CrReO6 (P4/mmm) was studied in CHGNet 0.3.0 (machine-learned potential), where its volume equals 13.2 Å³/atom. K2AgCl (Cmcm) was studied in LDA, where its volume equals 30.4 Å³/atom. Al3InP4S12Se4 (P1) was studied in r2SCAN, where its density equals 2.904 g/cm³, its mean distance to the nearest neighbour equals 2.122 Å, its lattice constant a equals 8.090 Å, its lattice constant b equals 8.921 Å, its lattice constant c equals 10.01 Å and its mean distance from the In site to its 4 nearest neighbours equals 2.513 Å. Within GLLB-SC, Ba2TiSnO6 (Fm-3m) is found to have a computed band gap of 5.22 eV. In6PBi2Sb3 (Cm, #8) (+1% uniaxial strain along [001]) was studied in HSE06, where its density of states within about 0.4 eV of the Fermi level equals 0.055 states/eV per atom. Within LDA, W8Ni (I4/mmm, #139) (remark: doubtful: it includes the strain energy of another functional's geometry) is found to have a formation energy of 0.15 eV/atom. Within HSE06, VRh3 (Pm-3m) (-1.6% biaxial strain in the (001) plane) is found to have a mean Fermi velocity of 7.410 10⁵ m/s. Within EAM (force field), Ag3Cu2Pd2 (Cm, #8) (+1% biaxial strain in the (010) plane) is found to have a volume of 15.1 Å³/atom. Ga3SbAs4 (P3m1, #156) was studied in LDA, where its volume equals 24.5 Å³/atom. PbHfSe3 (Amm2) was studied in WC (remark: doubtful: it includes the strain energy of another functional's geometry), where its formation energy equals -0.79 eV/atom. rock salt YSe (-0.8% uniaxial strain along [001]) was studied in r2SCAN, where its volume equals 23.7 Å³/atom. Experiment gives unstrained YSe (Fm-3m) a volume of 23.76 Å³/atom (diffraction). Within r2SCAN+D3(BJ), W2NbS3Te2Se (Cm, #8) is found to have a formation energy of -0.72 eV/atom. ordered Sn0.5Si0.5C (R3m, #160) was studied in rev-vdW-DF2, where its density of states within about 0.2 eV of the Fermi level equals 0.101 states/eV per atom. trippkeite CuAs2O4 (+0.75% biaxial strain in the (110) plane) was studied in r2SCAN+D3(BJ), where its lattice constant a equals 8.563 Å, its lattice constant c equals 5.575 Å, its density equals 4.507 g/cm³, its mean distance to the nearest neighbour equals 1.812 Å, its shortest distance from As to its first shell of neighbours equals 1.770 Å and its longest distance from As to its first shell of neighbours equals 1.831 Å. As measured, unstrained CuAs2O4 (trippkeite, P42/mbc) has a = 8.57 Å (X-ray powder diffraction) and a density of 4.49 g/cm³ (single crystal). C14 TiCr2 (P63/mmc) (at 6 GPa) was studied in HSE06, where its volume equals 12.7 Å³/atom. As measured, TiCr2 (P63/mmc) at ambient pressure has a volume of 14.05 Å³/atom (diffraction). Within r2SCAN, GeSi3 (P-4m2) is found to have a computed band gap of 0.55 eV.